Simulation summary

PBEsol predicts that CuAu-ordered Ga2PAs (ε_[001] = +1%, uniaxial) (remark: doubtful) has an εs of 14.4.

SevenNet-l3i5 (machine-learned potential) gives AlInCu3O6 in R3m, rhombohedral (remark: without LO-TO splitting) a highest phonon wavenumber at q = 0 (without LO–TO splitting) of 567 cm^-1.

PW91 predicts that YSc3Al2N6 in P3m1 (P3m1 order with 17% unlike pairs) has a calculated band gap Eg of 0.24 eV.

PET-OMAD-S (machine-learned potential) predicts that NiSi2 in Fm-3m (-2.4% biaxial strain in the (110) plane) has an average volume per atom of 12.8 Å3/atom. As measured, unstrained NiSi2 (Fm-3m) has a volume of 13.17 Å³/atom (diffraction).

PBE predicts that HfNbTi2O8 in Pm (+2.4% shear strain between [100] and [010]) has a magnetization M of 0.06 Bohr magnetons per atom.

PBE+D3(BJ) predicts that VCl2 in C2/m, monoclinic has a magnetization M of 0.00 Bohr magnetons per atom.

PBE predicts that Mg4N in Pm-3m, cubic (remark: doubtful: it includes the strain energy of another functional's geometry) has a heat of formation of -0.25 eV per atom.

PBE gives In2Co9Ho in P4/mbm, tetragonal a lattice parameter along the a axis of 8.218 angstrom and a c-axis lattice parameter of 4.855 angstrom.